Calculated properties

DFT-PBEsol run on ordered Ge0.25Si0.75O2 (P321, #150), P321 site ordering, fraction of unlike pairs = 50% finished: volume = 16.3 Å3/atom
optB86b-vdW run on ZrTa (P-3m1, #164) finished: formation enthalpy = 0.24 eV atom⁻¹
DFT-PBE run on Pb2MgS3 (P-3m1, #164) finished: volume = 23.9 Å3/atom
SevenNet-0 (machine-learned potential) run on LuTaO4 (P2/c, #13) finished: formation enthalpy = -3.34 eV atom⁻¹
RPBE run on Cd2MgSeTe2 (P3m1, #156), (0001)-plane biaxial strain: +2% finished: theoretical minimum vertical band gap = 0.667 eV
PET-OMat-S (machine-learned potential) run on PdAl4 (Ccce, #68) finished: frequency of the lowest Γ-point optical mode (negative values denote imaginary frequencies) = -72.61 cm-1
DFT-PBEsol run on Na2SnMoO6 (R-3) finished: ε(0) = 43.4
MS2 run on rock-salt HfN finished: second-order elastic constant C44 = 123.2 GPa, ν_VRH = 0.260, isotropic aggregate VP = 6.073 km/s, polycrystalline shear wave velocity = 3.457 km/s, ΘD (elastic) = 508.9 K; vs lab value: C44 150 GPa (295 K, neutron scattering), Poisson's ratio 0.25 (cubic), Debye temperature 291 K (NaCl type, 298 K, diffraction, X-ray Debye-Waller factors)
DFT-PBEsol run on ordered W0.5Mo0.5S2, sheet, +1.6% uniaxial strain along the shortest lattice vector (remark: without LO-TO splitting) finished: highest Γ-point phonon frequency = 457 cm-1
RPBE run on WMoIr3Al7 (P312) (remark: doubtful: it includes the strain energy of another functional's geometry) finished: formation enthalpy = -0.32 eV atom⁻¹
MACE-MPA-0 (machine-learned potential) run on PbCaZr2O6 (I-42m) finished: volume = 14.1 Å3/atom
DFT-PBE run on ordered NbAs0.25P0.75 (Cm, #8), (100)-plane biaxial strain: +0.8% (remark: doubtful) finished: density of states within about 0.2 eV of the Fermi energy = 0.157 states/eV per atom
DFT-PBEsol run on CaH2 (Fm-3m, #225) finished: formation enthalpy = -0.58 eV atom⁻¹; vs lab value: CaH2 (orthorhombic, C29 type, Pnma): formation enthalpy -45.1 kcal/mol
DFT-PBEsol run on FePt3 (P4/mmm, #123), +2.25% equibiaxial strain in (001), other strain components zero finished: density of states within about 0.4 eV of the Fermi energy = 0.962 states/eV per atom, highest spin moment of any atom = 3.256 μB, strain energy per atom = 23.06 meV/atom, avg. in-plane stress (+ = tension) = 10.88 GPa; vs lab value: unstrained FePt3 (phase not stated): ordered moment 3.3 μB (for Fe)
DFT-PBEsol run on C3Si2 (R3m, #160), (11-20)-plane biaxial strain: -1% finished: volume = 9.5 Å3/atom
DFT-PBEsol run on ordered Hg0.5Mg0.5Se (P3m1, #156) finished: formation enthalpy = -0.71 eV atom⁻¹